DFT results

* tantalum(IV) sulfide, nanosheet: DFT (PBE) (remark: without LO-TO splitting) top optical phonon 385 cm-1
* rock-salt SiC in Fm-3m: PET-OMat-S (machine-learned potential) (remark: without LO-TO splitting) top optical phonon 417 cm-1; vs experiment: SiC (3C (zinc blende), F-43m): highest zone-centre phonon 797.5 cm⁻¹ (292 K, FTIR reflectance)
* Co3 Fe4 Ni1 in P4/mmm, No. 123: EAM (force field) (remark: without LO-TO splitting) top optical phonon 318 cm-1
* silver(I) selenide in Fm3̄m, No. 225, +2.4% biaxial strain in the (001) plane: PET-OMAD-S (machine-learned potential) (remark: without LO-TO splitting) top optical phonon 94 cm-1
* TiWCo6 in P4/mmm: EAM (force field) (remark: without LO-TO splitting) top optical phonon 322 cm-1
* dicopper oxide in Pn3̄m, No. 224, +1.2% biaxial strain in the (001) plane: rigid-ion Morse (force field) (remark: without LO-TO splitting) top optical phonon 717 cm-1; vs experiment: unstrained Cu2O (Pn-3m): highest zone-centre phonon 79 meV, or 637 cm⁻¹ (Γ4- (Γ15-) mode)
* Cs2SiF6 in Fm-3m, +2% uniaxial strain along [111], other dimensions held: r2SCAN+D3(BJ) (remark: without LO-TO splitting) top optical phonon 720 cm-1; vs experiment: unstrained Cs2SiF6 (Fm-3m): highest zone-centre phonon 723 cm⁻¹ (powder, infrared absorption in Nujol mull)
* B2 Co1 Mn3 in Fmm2, No. 42: MACE-MPA-0 (machine-learned potential) (remark: without LO-TO splitting) top optical phonon 468 cm-1
* N2 Sc1 Y1 in I4₁/amd, No. 141: PET-OMat-S+D3(BJ) (machine-learned potential) (remark: without LO-TO splitting) top optical phonon 487 cm-1
* tungsten disulphide, nanosheet, +2% uniaxial strain in its plane, at right angles to a shortest lattice vector: GFN1-xTB (tight binding) (remark: without LO-TO splitting) top optical phonon 445 cm-1
* Al1 Ga1 P2 in P4̄m2, No. 115: DFT (LDA) (remark: without LO-TO splitting) top optical phonon 443 cm-1
* Cd3Hg2S3Se2 in R3m, -1.5% biaxial strain in the (0001) plane, other dimensions held: Stillinger-Weber (force field) (remark: without LO-TO splitting) top optical phonon 377 cm-1
* Ca2 O6 Ru1 Ti1 in I4/m, No. 87: SevenNet-l3i5 (machine-learned potential) (remark: without LO-TO splitting) top optical phonon 770 cm-1
* Mg3 Se1 Te2 in Imm2, No. 44, +2.25% biaxial strain in the (010) plane, other dimensions held: DFT (r2SCAN) (remark: without LO-TO splitting) top optical phonon 271 cm-1
* TiS in P63/mmc, +1.5% uniaxial strain along [11-20]: DFT (PBEsol) (remark: without LO-TO splitting) top optical phonon 362 cm-1
* Al2 O6 Sn1 Sr1 in I4̄2m, No. 121: SevenNet-l3i5 (machine-learned potential) (remark: without LO-TO splitting) top optical phonon 740 cm-1